Computed values

When In2SnI4 (C2/m, monoclinic) (at 2 GPa) is calculated with MS-B86bl, the volume per atom is 37 Å³/atom.
We ran HSE06 on NiCuTe (F-43m, cubic) (-3% biaxial strain in the (001) plane) (remark: doubtful: the k-mesh, or the interpolation on it, may be too coarse; without LO-TO splitting) and found that its top zone-centre optical mode is 232 cm⁻¹.
When AlNbO4 (F-43m, cubic) (on the lattice of AlVO4) is calculated with HSE06, the computed band gap Eg is 6.7 eV.
We ran HSE06 on Zr4Ag (I4/mmm, tetragonal) and found that its D(E) averaged from about 0.2 eV below to about 0.2 eV above EF is 0.757 states/eV per atom.
When Ba3Sb2O8 (R-3m, rhombohedral) is calculated with MACE-MPA-0 (machine-learned potential), the volume per atom is 18 Å³/atom.
When Ni2As (Immm, orthorhombic) is calculated with PBEsol, the heat of formation is -0.2 eV/atom.
When CaIn2TiO6 (R3, rhombohedral) (at 6 GPa) is calculated with MACE-MPA-0+D3(BJ) (machine-learned potential), the volume per atom is 12 Å³/atom.
We ran HSE06 on TaIrGa5 (P4/mmm, tetragonal) (on the lattice of ZrIrGa5) and found that its D(E) averaged from about 0.2 eV below to about 0.2 eV above EF is 0.334 states/eV per atom.
We ran LDA on Ag2HgSnS4 (I-42m, tetragonal) and found that its heat of formation is -0.3 eV/atom.
We ran v2-sregTM on ScInAl2N4 (R-3m) (-2.4% biaxial strain in the (0001) plane) and found that its computed band gap Eg is 1.4 eV.
As measured, Mn3Si (DO3, Fm-3m) has an ordered moment of 1.7 μB (for Mn, B site, neutron diffraction). When Mn3Si (P4/mmm) is calculated with PBEsol (remark: doubtful: the cells may be in different spin or electronic states, so their differences needn't come from the stated change), the largest local magnetic moment (spin contribution) is 1.430 μ_B.
When ScIn2Te2S2 (Cm) is calculated with HISS, the volume per atom is 27 Å³/atom.
We ran HSE06 on HgSc4As4Se (R3m, rhombohedral) (+3% uniaxial strain along [11-20], other dimensions held) and found that its average nearest-neighbor distance is 2.630 Å, its d_min(Se–first shell) is 2.585 Å and its longest Se–X distance (X = first-shell neighbor) is 2.795 Å.
We ran PET-MAD-S 1.6 (machine-learned potential) on K3BrCl2F6 (C2/m, monoclinic) and found that its G_VRH is 4.54 GPa, its VRH Young's modulus is 12.54 GPa, its frequency of the highest optical mode at Γ in the computed cell is 476.1 cm⁻¹, its enthalpy of mixing ΔH_mix from the C2/m end members KClF2 and KBrF2 is 1.984 meV/atom, its Poisson's ratio (Hill) is 0.380 and its polycrystalline longitudinal sound velocity is 3.126 km s⁻¹.
We ran PBEsol on Ca2SeH2 (I4/mmm) and found that its C13 is 24.53 GPa, its C33 is 89.58 GPa, its C44 is 21.53 GPa, its Poisson's ratio (Hill) is 0.260, its polycrystalline longitudinal sound velocity is 5.285 km s⁻¹ and its aggregate shear-wave velocity VS is 3.012 km s⁻¹.
As measured, unstrained CdSe (P63mc) has a thermal conductivity of 4.53 W/(m K) (295 K). As measured, unstrained CdSe (hexagonal, point group 6mm, P63mc) has a thermal conductivity of 6.9 W/(m K) (single crystal, along c, 293 K). When wurtzite CdSe (+1.12% shear strain between [1-100] and [0001]) is calculated with r2SCAN, the lowest zone-centre optic mode frequency (negative when imaginary) is 33.97 cm⁻¹, the average lattice thermal conductivity at room temperature is 7.450 W/mK, the phonon thermal conductivity along the c-axis at room temperature is 7.636 W/mK and the direction-averaged lattice contribution to the thermal conductivity at room temperature with every element isotopically pure is 7.624 W/mK.
We ran PBEsol on Cd5NiO6 (C2/m, monoclinic) and found that its D(E) averaged from about 0.4 eV below to about 0.4 eV above EF is 0.404 states/eV per atom, its electron spin polarization in an energy window around EF is -26.12 %, its G_VRH is 48.66 GPa, its VRH Young's modulus is 131.8 GPa, its largest local magnetic moment (spin contribution) is 1.512 μ_B and its Poisson's ratio (Hill) is 0.354.
When Ba2LuBiO6 (Fm-3m) is calculated with r²SCAN+D3(BJ), the volume per atom is 15 Å³/atom.
When LaPtAu2 (I4/mmm, tetragonal) is calculated with r2SCAN, the D(E) averaged from about 0.2 eV below to about 0.2 eV above EF is 0.410 states/eV per atom and the ⟨vF⟩ is 5.270 10⁵ m/s.
When LaCoNiAs2 (I-4m2) (-1% uniaxial strain along [001]) is calculated with PBEsol+DMFT, the largest screened d-shell local moment in the paramagnetic phase is 0.450 μ_B, the largest instantaneous d-shell magnetic moment is 1.419 μ_B and the quasiparticle mass renormalisation is 1.574.
We ran r2SCAN on Al4NAs3 (Amm2) (+1.5% biaxial strain in the (001) plane) and found that its longest N–X distance (X = first-shell neighbor) is 2.202 Å and its εzz (z normal to the (001) plane) is -1.665 %.
When ordered SnS0.8Te0.2 (C2/m, monoclinic) is calculated with PBEsol, the lowest zone-centre optic mode frequency (negative when imaginary) is -26.88 cm⁻¹.
When Ba5In (P4/mmm, tetragonal) (-1.2% biaxial strain in the (100) plane) is calculated with r²SCAN+SOC, the D(E) averaged from about 0.2 eV below to about 0.2 eV above EF is 1.433 states/eV per atom, the energy difference ΔE with respect to the unstrained lattice is 1.323 meV/atom and the average in-plane stress (σxx + σyy)/2 (tensile > 0) is -0.301 GPa.
We ran HSE06 on Li6YLuAs4 (C2/m, monoclinic) (+2% biaxial strain in the (100) plane) and found that its lowest zone-centre optic mode frequency (negative when imaginary) is 80.81 cm⁻¹.